formula, space group, case, theory, remark, result, experiment
PtNi₃Si₄, #26, +2% axial strain in the [100] direction, LAK, -, average DOS within approximately ±0.4 eV of the Fermi level 0.248 states/eV per atom, -
W₃MoGeSi₇, #44, -, DFT (PBE), -, average DOS within approximately ±0.4 eV of the Fermi level 0.136 states/eV per atom, -
W₂MoReS₈, #25, +0.75% biaxial strain parallel to (010), DFT (PBE), -, average DOS within approximately ±0.4 eV of the Fermi level 0.234 states/eV per atom, -
Ti3MoSi2C6, C2, "+2% biaxial strain in the (001) plane, other dimensions held", r2SCAN meta-GGA, -, average DOS within approximately ±0.4 eV of the Fermi level 0.457 states/eV per atom; strain energy E_s 12.24 meV atom⁻¹; mean in-plane stress (negative in compression) 7.709 GPa, -
HfNb2TiO8, Cmm2, "+3% uniaxial strain along [001], other dimensions held", DFT (PBEsol), doubtful, average DOS within approximately ±0.4 eV of the Fermi level 0.577 states/eV per atom, -
MoWCo₄, #187, -, DFT (PBEsol), "doubtful: the average over energy may be far from the value at the Fermi level itself, and can even change the other way", average DOS within approximately ±0.4 eV of the Fermi level 1.486 states/eV per atom, -
W₈CoCuSi₂, #89, -, DFT (PBEsol), -, average DOS within approximately ±0.4 eV of the Fermi level 0.587 states/eV per atom; degree of spin polarisation around E_F 0.82 %; largest atomic spin magnetic moment 0.143 μ_B, -
beta-cobalt, -, ferromagnetic (001) sheets with alternating magnetization, r2SCAN meta-GGA, -, average DOS within approximately ±0.4 eV of the Fermi level 1.781 states/eV per atom; largest atomic spin magnetic moment 1.250 μ_B, "Co (cubic close-packed (fcc), nanocrystalline, Fm-3m): ordered moment = 1.8 μB (film, 21.6 nm, for Co, 300 K, SQUID magnetometry)"
HfW₂Mo₃N₆, #164, +1.5% biaxial strain parallel to (11-20), DFT (PBEsol), -, average DOS within approximately ±0.4 eV of the Fermi level 0.412 states/eV per atom; strain energy E_s 10.35 meV atom⁻¹; mean in-plane stress (negative in compression) 10.94 GPa, -
TaWMo₂N₄, #25, -, DFT (PBE), -, average DOS within approximately ±0.4 eV of the Fermi level 0.474 states/eV per atom, -
Ge₉Sn₂Si, #8, +0.75% axial strain in the [001] direction, DFT-LDA, -, average DOS within approximately ±0.4 eV of the Fermi level 0.057 states/eV per atom; strain energy E_s 0.453 meV atom⁻¹; applied uniaxial stress (σ > 0 for tension) 0.806 GPa, -
HfSnGeSiSe8, P2, -, DFT (PBEsol), -, average DOS within approximately ±0.4 eV of the Fermi level 0.367 states/eV per atom, -
CdCuAl₄O₈, #216, -, DFT (PBEsol), doubtful, average DOS within approximately ±0.4 eV of the Fermi level 0.253 states/eV per atom; degree of spin polarisation around E_F -66.18 %, -
Cr₂AgTe₄, #227, -, SCAN, -, average DOS within approximately ±0.4 eV of the Fermi level 0.267 states/eV per atom; degree of spin polarisation around E_F 23.15 %; largest atomic spin magnetic moment 3.204 μ_B, -
Ir₅Pd₃Pb₂Ge₂, #25, at p = 4.5 GPa, DFT (PBE), -, average DOS within approximately ±0.4 eV of the Fermi level 0.619 states/eV per atom, -
NbZr₃O₈, #25, -, DFT (PBE), doubtful, average DOS within approximately ±0.4 eV of the Fermi level 0.303 states/eV per atom, -
MnFe2Pd3Ni6, Pmm2, +0.8% biaxial strain in the (001) plane, optB88-vdW, -, average DOS within approximately ±0.4 eV of the Fermi level 0.862 states/eV per atom; degree of spin polarisation around E_F -43.97 %; largest atomic spin magnetic moment 3.482 μ_B, -
ZnCuIn₄O₈, #216, -, r²SCAN+D3(BJ), -, average DOS within approximately ±0.4 eV of the Fermi level 0.228 states/eV per atom; degree of spin polarisation around E_F -96.51 %; largest atomic spin magnetic moment 0.629 μ_B, -
HfIr₃Rh₃As₄, #38, -2% biaxial strain parallel to (100), DFT (PBE), -, average DOS within approximately ±0.4 eV of the Fermi level 0.519 states/eV per atom; strain energy E_s 8.576 meV atom⁻¹; mean in-plane stress (negative in compression) -4.503 GPa, -
iron digermanide (FeGe₂), #69, -2% biaxial strain parallel to (110), DFT (PBEsol), "doubtful: the run may have ended in a false, metastable or unconverged electronic or spin state", average DOS within approximately ±0.4 eV of the Fermi level 0.445 states/eV per atom; largest atomic spin magnetic moment 1.222 μ_B, "unstrained FeGe2 (tetragonal Al2Cu type, I4/mcm): ordered moment = 1.2 μB (for Fe)"
In6BP5As2, I4mm, -, DFT (PBEsol), -, average DOS within approximately ±0.4 eV of the Fermi level 0.355 states/eV per atom, -
Fe₅CoSe₆, #164, +1.5% axial strain in the [11-20] direction, DFT (PBE), -, average DOS within approximately ±0.4 eV of the Fermi level 1.097 states/eV per atom; degree of spin polarisation around E_F -43.25 %; largest atomic spin magnetic moment 2.427 μ_B; strain energy E_s 1.120 meV atom⁻¹; applied uniaxial stress (σ > 0 for tension) 1.462 GPa, -
Pb₂SnNb₃O₉, #123, shear strain of +3% between the [001] and [100] directions, DFT (PBEsol), -, average DOS within approximately ±0.4 eV of the Fermi level 0.345 states/eV per atom; strain energy E_s 0.198 meV atom⁻¹; shearing stress 0.347 GPa, -
Al₄Zr₂C₅, #166, "(0001) plane strained biaxially by +1.5%, remaining dimensions unchanged", r2SCAN meta-GGA, -, average DOS within approximately ±0.4 eV of the Fermi level 0.150 states/eV per atom; strain energy E_s 8.285 meV atom⁻¹; mean in-plane stress (negative in compression) 7.191 GPa, -
NbW₃S₇Se, #8, "uniaxial strain ∥ [100]: +2%, transverse dimensions constant", GFN1-xTB (tight binding), -, average DOS within approximately ±0.4 eV of the Fermi level 0.327 states/eV per atom; strain energy E_s 1.539 meV atom⁻¹; applied uniaxial stress (σ > 0 for tension) 1.361 GPa, -
ZrTi₂N₃, #164, "ordering with P3m1 symmetry, 33% of pairs unlike", DFT (PBE), -, average DOS within approximately ±0.4 eV of the Fermi level 0.373 states/eV per atom, -
Hf₂Ta₃V₂C₇, #160, +1.2% biaxial strain parallel to (0001), DFT (PBEsol), -, average DOS within approximately ±0.4 eV of the Fermi level 0.345 states/eV per atom; strain energy E_s 5.395 meV atom⁻¹; mean in-plane stress (negative in compression) 6.868 GPa, -
SrMgPt6O8, Pm-3, -, DFT-LDA, doubtful, average DOS within approximately ±0.4 eV of the Fermi level 0.227 states/eV per atom, -
Ti3Ta5C4, P3m1, -1% uniaxial strain along [0001], DFT (PBEsol), "doubtful: the average over energy may be far from the value at the Fermi level itself, and can even change the other way", average DOS within approximately ±0.4 eV of the Fermi level 0.620 states/eV per atom, -
HfZrNbN3, P3m1, -, DFT (PBE), -, average DOS within approximately ±0.4 eV of the Fermi level 0.381 states/eV per atom, -
Ni₄Bi₃Sb, #164, "ordering with P-3m1 symmetry, 25% of pairs unlike", r2SCAN meta-GGA, -, average DOS within approximately ±0.4 eV of the Fermi level 0.570 states/eV per atom, -
BiNbTe₄, #31, -, DFT-LDA, -, average DOS within approximately ±0.4 eV of the Fermi level 0.469 states/eV per atom, -